Computed values

HISS run on orthorhombic VB₄ (space group Immm, no. 71) finished: calculated band gap = 0.00 eV
MN12-SX run on Be2Zn3Te5 (space group R3m) finished: calculated band gap = 2.55 eV [observed: Be2Zn3Te5 (alloy, F-43m): smallest direct gap 2.97 eV (film, doped, 295 K, optical absorption edge)]